Computed values

r²SCAN+U+rVV10 gives KCaFeBr5 (C2/c, #15) an average volume per atom of 33.2 A^3/atom. DFT (r2SCAN) gives ThB12H12 (Cc, #9) a B/G ratio of 1.65, a speed of sound (longitudinal) of 3.14 km s⁻¹, a sound velocity vT (shear mode) of 1.82 km s⁻¹, an average sound velocity of 2.02 km s⁻¹, a Debye temperature (ΘD) of 280 K and a lower limit of lattice thermal conductivity of 0.82 W m⁻¹ K⁻¹. DFT (r2SCAN) gives Ni8Al (I4/mmm, #139) a magnetic moment at the Al site of -0.04 μ_B. DFT (r2SCAN) predicts that FeAuSb4 (P2_1/c, #14) has a minimum iron–antimony bond distance d_min of 2.58 angstrom and a minimum gold–antimony bond distance d_min of 2.77 angstrom. DFT (r2SCAN) gives Ta3Au (P4/mmm, #123) an average volume per atom of 17.7 A^3/atom. Experiment gives Ta3Au (Pm-3n) a volume of 17.78 Å³/atom (diffraction). DFT (r2SCAN) predicts that CsGdO2 (P6_3/mmc, #194) has a ΔHf of -2.81 eV/atom. r²SCAN+rVV10 predicts that NHS7 (Pnma, #62) has an electron effective mass me* along the c direction of 1.0 m_0, an electron mass parallel to the a-axis of 2.4 m_0 and a b-axis electron effective mass of 3.2 m_0. DFT (r2SCAN) predicts that Sr2Mg2Cu (C2/c, #15) has a L* (CIELAB colour) of 86, a redness (a*) of -1, a colour coordinate b* of 6 and a CIELAB chroma C* of 6. DFT (r2SCAN) gives Y3Mg3CuGe2 (P-62m) a second-order elastic constant C11 of 133 GPa, a second-order elastic constant C12 of 27.0 GPa, a second-order elastic constant C13 of 53.2 GPa, a second-order elastic constant C33 of 116 GPa and a second-order elastic constant C44 of 73.4 GPa. DFT (r2SCAN) predicts that HfZn16 (Cmcm, #63) has a Hf 5d PDOS at EF (states/eV/Hf atom) of 0.74 and a Zn 3d PDOS at EF (states/eV/Zn atom) of 0.006. r²SCAN+rVV10 gives CaIn6Bi2 (C2/m, #12) a L* (CIELAB colour) of 89, a redness (a*) of -1, a colour coordinate b* of 1 and a CIELAB chroma C* of 1. r²SCAN+rVV10 predicts that C20H34N2NiO10 (P-1) has a hull distance of 156 meV/atom, an atomisation energy per atom of 4.53 eV/atom and a volumetric mass density of 1.66 g/cc. DFT (r2SCAN) predicts that BaZn2GaSn (I4mm, #107) has a L* (CIELAB colour) of 78, a redness (a*) of -2, a colour coordinate b* of -3 and a CIELAB chroma C* of 4. DFT (r2SCAN) gives Y3Mg3IrCuZn (P-6, #174) a (ρλ)_max (worst transport axis) of 21.3 ×10⁻¹⁶ Ω m². r²SCAN shifted to the HSE06 gap predicts that CaCeF6 (Fm-3m, #225) has an optical absorption edge at 10 μm⁻¹ (direct transitions only) of 5.77 eV, an optical absorption coefficient for vertical transitions at a wavelength of 589 nm of 0.00 per μm and a theoretical maximum power conversion efficiency of a 0.5 μm thick solar cell from direct absorption of 0.0 %. r²SCAN+rVV10 predicts that C6H14N8NiO2 (P2_1/c, #14) has an average volume per atom of 8.5 A^3/atom. Experiment gives C6H14N8NiO2 (P21/c) a volume of 8.97 Å³/atom (100 K, diffraction).